{"formula": "Ti2LaNaO6", "sg": "Imm2", "xc": "r²SCAN", "volume [Å³ per atom]": 11.5}
{"formula": "WScB4", "sg": "Immm", "xc": "GGA-PBE", "volume [Å³ per atom]": 9.1}
{"formula": "Rh2F13", "sg": "P-1", "xc": "r²SCAN", "volume [Å³ per atom]": 14.2}
{"formula": "UMnO4", "sg": "Imma", "xc": "r2SCAN+rVV10", "volume [Å³ per atom]": 12.5, "measured": "volume = 13.06 Å³/atom (diffraction)"}
{"formula": "NiAs-type CoS", "sg": "P63/mmc", "xc": "r²SCAN", "volume [Å³ per atom]": 13.2, "measured": "volume = 12.66 Å³/atom (diffraction)"}
{"formula": "B-V2O5", "sg": "C2/c", "xc": "r2SCAN+rVV10", "volume [Å³ per atom]": 10.1, "measured": "V2O5 (Pmmn): volume = 12.65 Å³/atom (diffraction)"}
{"formula": "InAuBr4", "sg": "C2/c", "xc": "GGA-PBE", "volume [Å³ per atom]": 37.3}
{"formula": "Bi2Ba4S", "sg": "I-42d", "xc": "GGA-PBE", "volume [Å³ per atom]": 40.9}
{"formula": "SnCu2Tl2Te4", "sg": "Ibam", "case": "spin polarization neglected", "xc": "r2SCAN+rVV10", "volume [Å³ per atom]": 29.6}
{"formula": "V2CuO4", "sg": "Fd-3m", "xc": "r²SCAN", "volume [Å³ per atom]": 10.3}
{"formula": "MnSrO2", "sg": "Cmc21", "xc": "r2SCAN+U", "volume [Å³ per atom]": 14.4}
{"formula": "CaKSb", "sg": "P63/mmc", "xc": "r2SCAN+rVV10", "volume [Å³ per atom]": 31.4}
{"formula": "LuI3", "sg": "R-3", "xc": "GGA-PBE", "volume [Å³ per atom]": 48.5}
{"formula": "NiCoSi", "sg": "P-62m", "xc": "GGA-PBE", "volume [Å³ per atom]": 10.9}
{"formula": "CrTlCl3", "sg": "C2/c", "xc": "r²SCAN", "volume [Å³ per atom]": 26.0}
{"formula": "RhO2H", "sg": "Pmn21", "case": "spin polarization neglected", "xc": "optB86b-vdW", "volume [Å³ per atom]": 8.3}
{"formula": "Nb2RhCuO8", "sg": "Imm2", "xc": "r2SCAN+rVV10", "volume [Å³ per atom]": 10.9}
{"formula": "In5Pd6", "sg": "P3m1", "xc": "r²SCAN", "volume [Å³ per atom]": 18.0}
{"formula": "NbTaC2", "sg": "R-3m", "xc": "GGA-PBE", "volume [Å³ per atom]": 11.2}
{"formula": "RuTcI4Cl2", "sg": "C2/m", "xc": "HSE06+D3", "volume [Å³ per atom]": 29.2}
{"formula": "FeCuLu2O5", "sg": "Pmn21", "xc": "r²SCAN", "volume [Å³ per atom]": 13.1}
{"formula": "AlGaTi6", "sg": "P-6m2", "xc": "GGA-PBE", "volume [Å³ per atom]": 16.5}
{"formula": "CuCs2O2", "sg": "Immm", "xc": "r²SCAN", "volume [Å³ per atom]": 26.2, "measured": "CuCs2O2 (I4/mmm): volume = 23.03 Å³/atom (diffraction)"}
{"formula": "beta-CrAsO4", "xc": "r2SCAN+U", "volume [Å³ per atom]": 11.2}